DFT results

* Bi<sub>3</sub>K<sub>3</sub>TeS<sub>2</sub>Se<sub>3</sub> [Cm, monoclinic]: r²SCAN ΔH<sub>f</sub> -0.88 eV per atom
* Ga<sub>7</sub>AlAs<sub>7</sub>Bi [R3m, rhombohedral]: r²SCAN V/N 23.8 Å3/atom
* 2H-silver aluminium oxide, [11-20]–[0001] shear strain: +2.25%: HSE calculated band-gap energy 2.88 eV [experimental value: unstrained AgAlO2 (β, cristobalite type): band gap 2.95 eV]
* ordered Mg<sub>0.2</sub>Cd<sub>0.8</sub>Te [I-4m2, tetragonal]: r²SCAN V/N 34.9 Å3/atom
* ZnFe<sub>2</sub>MnN [P4/mmm, tetragonal]: HSE V/N 11.9 Å3/atom
* C49 zirconium disilicide: MS-PBEl V/N 16.7 Å3/atom [experimental value: volume 16.79 Å³/atom (diffraction)]
* IrLaGe<sub>3</sub> [I4mm, tetragonal]: rev-vdW-DF2 DOS within ~0.2 eV of E<sub>F</sub> 0.293 states/eV per atom
* Zr<sub>2</sub>N<sub>2</sub>Se [P6<sub>3</sub>/mmc, hexagonal]: HSE (remark: without LO-TO splitting) maximum zone-center phonon frequency (no LO-TO splitting) 667 1/cm
* Cs2NaIrCl6 [Fm-3m]: r²SCAN V/N 27.4 Å3/atom
* CsCl-type KH [Pm-3m]: r²SCAN (remark: without LO-TO splitting) maximum zone-center phonon frequency (no LO-TO splitting) 432 1/cm
* BeLiP [R-3m, rhombohedral]: SCAN+rVV10 (remark: doubtful: the cell isn't fully relaxed) electron effective mass m* 0.32 mₑ
* ordered Sc<sub>0.8</sub>In<sub>0.2</sub>N [Immm, orthorhombic]: PET-OMAD-S (machine-learned potential) ΔH<sub>f</sub> -1.62 eV per atom
* Ga<sub>2</sub>CoSe<sub>4</sub> [I-42m, tetragonal], lattice fixed to that of MnGa<sub>2</sub>Se<sub>4</sub>: DFT-LDA maximum site-projected spin moment 1.941 μ_B
* InBaSr<sub>2</sub> [P4mm, tetragonal], lattice fixed to that of Sr<sub>2</sub>BaAl: SevenNet-0 (machine-learned potential) min. optical phonon freq. at Γ (imag. as negative) 32.94 1/cm
* AlZnBO<sub>4</sub> [I-4, tetragonal], P = 4 GPa: vdW-DF3-opt1 V/N 9.9 Å3/atom
* Pd9Mg2Cd [P-3m1]: r²SCAN DOS within ~0.4 eV of E<sub>F</sub> 0.796 states/eV per atom
* CuNiIr [P3m1, trigonal]: r²SCAN D<sub>calc</sub> 14.01 g/cm3, mean nearest-neighbor separation 2.515 Å, lattice parameter a 2.632 Å, unit cell dimension c 6.211 Å, mean distance between the iridium site and the 12 closest atoms 2.619 Å
* Nb<sub>2</sub>CuS<sub>5</sub>O [P1, triclinic], under uniaxial strain of +1.5% in the [010] direction: HSE V/N 21.7 Å3/atom
* PdZrTiMg [Cmm2, orthorhombic]: HSE DOS within ~0.4 eV of E<sub>F</sub> 0.451 states/eV per atom
* LaBaNaBr<sub>6</sub> [P3, trigonal]: MACE-MPA-0 (machine-learned potential) V/N 31.3 Å3/atom
* In<sub>2</sub>Al<sub>2</sub>NP<sub>3</sub> [Cm, monoclinic]: r²SCAN average distance between each In atom and its closest neighbour 2.231 Å, average distance between each Al atom and its closest neighbour 2.193 Å
* TiCdN<sub>2</sub> [R-3m, rhombohedral]: r²SCAN electron effective mass m* 1.15 mₑ
* SnSc<sub>2</sub>Sb [R-3m, rhombohedral]: r²SCAN DOS within ~0.2 eV of E<sub>F</sub> 0.423 states/eV per atom, mean Fermi speed 5.641 10⁵ m/s
* WBaF<sub>6</sub> [R-3m, rhombohedral]: GGA-PBEsol (remark: doubtful: it relaxed to a cell whose proportions differ from the given one's by over 8%) bulk modulus B 56 GPa
* Li<sub>4</sub>Cs<sub>2</sub>Br<sub>5</sub>Cl [I-42m, tetragonal]: GGA-PBEsol min. optical phonon freq. at Γ (imag. as negative) 46.40 1/cm, mean clamped-ion dielectric constant 2.977, mean long-wavelength refractive index 1.725, birefringence (n<sub>e</sub> − n<sub>o</sub>) -0.004
* Be4IrIn [F-43m], on the lattice of Be4IrAl: r²SCAN calculated band-gap energy 0.32 eV
* ScAgCuAl [F-43m]: HSE (remark: without LO-TO splitting) maximum zone-center phonon frequency (no LO-TO splitting) 254 1/cm
* dialuminum trisulfide (Al<sub>2</sub>S<sub>3</sub>) [Cc, monoclinic]: r²SCAN highest Gamma-point phonon wavenumber of the calculated cell 504.0 1/cm
* Si<sub>3</sub>Ge<sub>2</sub>Sn [I-4m2, tetragonal]: rSCAN (remark: doubtful: it includes the strain energy of another functional's geometry) ΔH<sub>f</sub> 0.08 eV per atom
* LaBiO2Se [P21/m], -3% uniaxial strain along [001]: GGA-PBEsol min. optical phonon freq. at Γ (imag. as negative) 65.04 1/cm, mean clamped-ion dielectric constant 7.393, mean long-wavelength refractive index 2.719
* CuLaMgP<sub>2</sub> [P3m1, trigonal], (11-20) biaxial strain, ε<sub>∥</sub> = -2.4%, ε<sub>⊥</sub> = 0: HSE calculated minimum direct band gap 1.799 eV, E<sub>strained</sub> − E<sub>unstrained</sub> 15.14 meV per atom, mean in-plane normal stress in the tension-positive convention -5.152 GPa
* Al<sub>2</sub>BaTe<sub>4</sub> [I422, tetragonal]: SCAN (remark: doubtful: it includes the strain energy of another functional's geometry) ΔH<sub>f</sub> -1.01 eV per atom